DFT results

## C15 Zn₂Zr (Fd3̄m, no. 227)
B3LYP results
Debye temperature: 375 K
experiment: Debye temperature 340 K (single crystal, calorimetric, T^3 term of the specific heat below 7 K)

## BaSrTi2O6 (Fm-3m), on the r2SCAN structure
r²SCANh results
theoretical least direct gap: 3.03 eV
experiment: BaSrTi2O6 (alloy, Pm-3m): smallest direct gap 3.96 eV (film, optical transmittance)

## zinc-blende GaP (F-43m)
r²SCAN+rVV10 results
TO phonon at Γ: 363 cm⁻¹
experiment: zone-centre TO phonon 367 cm⁻¹ (300 K)

## hexagonal Fe₂BP₃O₁₂ (P6₃/m, no. 176), geometry optimized at the r²SCAN+U level
DFT-HSE06 results
theoretical least direct gap: 4.15 eV

## BaSnS2 (P21/c)
r²SCANh results
lattice constant a: 6.132 Å
lattice constant b: 12.318 Å
lattice constant c: 6.305 Å
cell angle β: 96.36 degrees
experiment: a = 6.092, b = 12.162, c = 6.246 Å (monoclinic, P21/c setting, powder XRD, on the paper's own axes)

## Rh₂Lu Laves phase
MS2 results
lattice constant a: 7.389 Å
experiment: a = 7.416 Å (diffraction)

## cubic Cd₄As₂Br₃ (Pa3̄, no. 205), geometry optimized at the r²SCAN+rVV10 level
HISS results
theoretical least direct gap: 2.20 eV

## orthorhombic VAgRb₂S₄ (Fddd, no. 70)
vdW-DF-cx results
formation energy: -1.00 eV/atom

## cubic Pt₃Li₂B (P4₃32, no. 212)
DFT-PBEsol results
volume: 12.8 Å³/atom
experiment: volume 12.84 Å³/atom (diffraction)

## perovskite potassium copper fluoride (I4/mcm, no. 140)
B3LYP results
remark: in its own antiferromagnetic order
net magnetic moment: 0.00 μB/atom

## tetragonal pentavanadium trisilicide
OFR2 results
volume: 12.7 Å³/atom
experiment: volume 13.21 Å³/atom (diffraction)

## wurtzite AlN (P63mc)
vdW-DF2 results
theoretical band gap: 4.17 eV
experiment: band gap 6.28 eV

## CsCl-type cesium auride
HSEsol results
formation energy: -0.17 eV/atom

## cubic RhHo (Pm3̄m, no. 221)
rVV10 results
remark: 4f moments left out
net magnetic moment: 0.00 μB/atom

## rock-salt praseodymium arsenide
r²SCAN+rVV10 results
lattice constant a: 6.068 Å
experiment: a = 5.997 Å (diffraction)

## monoclinic tin selenohypodiphosphate (P2₁/c, no. 14)
OFR2 results
formation energy: -0.25 eV/atom

## cesium tin(IV) iodide double perovskite, geometry optimized at the r²SCAN+rVV10 level
QSGW with the vertex results
theoretical band gap: 1.73 eV

## Ti2GaN (P63/mmc)
PBE0 results
isotropic shear modulus: 130 GPa
isotropic Young's modulus: 316 GPa
isotropic Poisson's ratio: 0.211
elastic constant C11: 360 GPa
elastic constant C12: 88.8 GPa
elastic constant C13: 104 GPa

## chalcopyrite-type zinc germanium phosphide
OFR2 results
elastic constant C33: 130 GPa
elastic constant C44: 67.8 GPa
elastic constant C66: 67.2 GPa

## tetragonal calcium tungstate (I4₁/a, no. 88)
r²SCAN+rVV10 results
static dielectric constant: 10.4
experiment: static permittivity 10 (ceramic, microwave frequency, sintered 1150 C)

## monoclinic In₄P₆S₁₈ (P2₁/c, no. 14)
vdW-DF3-opt2 results
theoretical least direct gap: 1.49 eV

## Gd(NO3)(OH)2 (P21)
PBE+D3 results
spin moment of Gd: 6.83 μB

## CeOs4P12 (Im-3)
B3LYP results
volume: 16.1 Å³/atom

## monoclinic lead sesquioxide (P2₁/c, no. 14)
BLYP results
lattice constant a: 7.822 Å
lattice constant b: 5.865 Å
lattice constant c: 8.104 Å
cell angle β: 112.24 degrees